At the r2SCAN level, GeSi3 (P-4m2, No. 115) shows a mean atomic volume of 20.7 Å^3/atom.
At the PBEsol level, FLuO (R-3m, No. 166) shows a modulus of rigidity (Hill average) of 68.62 GPa, a VRH-averaged elastic modulus E of 179.3 GPa, an elastic stiffness coefficient c11 of 254.0 GPa, an elastic stiffness coefficient c12 of 114.5 GPa and an elastic stiffness coefficient c13 of 110.6 GPa.
At the AM05 level, Co2NiPdPt2 (P4mm, No. 99) ((001) plane strained biaxially by +0.75%) shows an electronic DOS in a window of about ±0.2 eV centered on the Fermi energy of 1.154 states/eV per atom, a spin polarization ratio near the Fermi energy of -63.17 % and a largest atomic spin magnetic moment of 1.879 μ_B.
According to LDA, AlMn2Pb (P4/mmm, No. 123) (remark: doubtful: it includes the strain energy of another functional's geometry) has an E_form of 0.30 eV atom⁻¹.
According to r2SCAN, alpha-cristobalite GeO2 (P41212) has an E_form of -1.77 eV atom⁻¹. Measurements on GeO2 (hexagonal, P3121) find a formation enthalpy of -551 kJ/mol (298 K).
At the LDA level, GeSb2Se4 (I-4m2, No. 119) (remark: doubtful: it includes the strain energy of another functional's geometry) shows an E_form of -0.11 eV atom⁻¹.
At the HSE06+D3(BJ) level, SeTe3W2 (Pm, No. 6) ((001) plane strained biaxially by +1.5%) shows a calculated E_g of 0.00 eV.
According to PBEsol, NiOsPtRh (Pmmm, No. 47) ((010) plane strained biaxially by +1.2%) has an electronic DOS in a window of about ±0.2 eV centered on the Fermi energy of 1.497 states/eV per atom, an average Fermi velocity of 2.966 10⁵ m/s, a strain energy per atom of 5.534 meV atom⁻¹ and an average of the two in-plane principal stresses (tension taken as positive) of 5.343 GPa.
According to PBE0, paraelectric Al2BaO4 has a calculated E_g of 6.34 eV. In the lab, Al2BaO4 (P63) shows an optical gap of 6.5 eV (roughly, at 10 K, by ultraviolet excitation spectroscopy, on a powder).
At the r2SCAN level, Hf3Zr3GeSi2 (P-62m) (+1% biaxial strain in the (11-20) plane) shows a mean atomic volume of 19.8 Å^3/atom.
According to CHGNet 0.3.0 (machine-learned potential), wolframite-type InVO4 (P2/c) (+1% biaxial strain in the (100) plane) has a mean atomic volume of 11.7 Å^3/atom. In the lab, unstrained InVO4 (Cmcm) shows a volume of 13.53 Å³/atom (diffraction).
According to r2SCAN, AsCCr4Zn2 (P-3m1, No. 164) (remark: doubtful) has an electronic DOS in a window of about ±0.2 eV centered on the Fermi energy of 0.453 states/eV per atom, a spin polarization ratio near the Fermi energy of 12.04 % and a largest atomic spin magnetic moment of 3.485 μ_B.
At the SevenNet-l3i5 (machine-learned potential) level, CrRu4 (I4/m, No. 87) shows a modulus of rigidity (Hill average) of 91.55 GPa, a VRH-averaged elastic modulus E of 248.8 GPa, an elastic stiffness coefficient c11 of 393.9 GPa, an elastic stiffness coefficient c12 of 236.7 GPa, an elastic stiffness coefficient c13 of 259.2 GPa and an elastic stiffness coefficient c33 of 353.6 GPa.
At the PBEsol level, BrHOSr (P6_3mc, No. 186) shows a calculated E_g of 4.38 eV.
At the PBEsol level, CoFeNiPd (P2/m, No. 10) shows a theoretical density of 9.805 g/cc, a mean nearest-neighbour (NN) spacing of 2.532 Å, a cell parameter a of 4.341 Å, a b lattice parameter of 2.607 Å, a c of 4.401 Å and an angle β between the conventional lattice vectors a and c of 107.9 degrees.
At the r2SCAN level, AsBa2Cs2P (P4mm, No. 99) shows a m_e* of 0.32 m₀.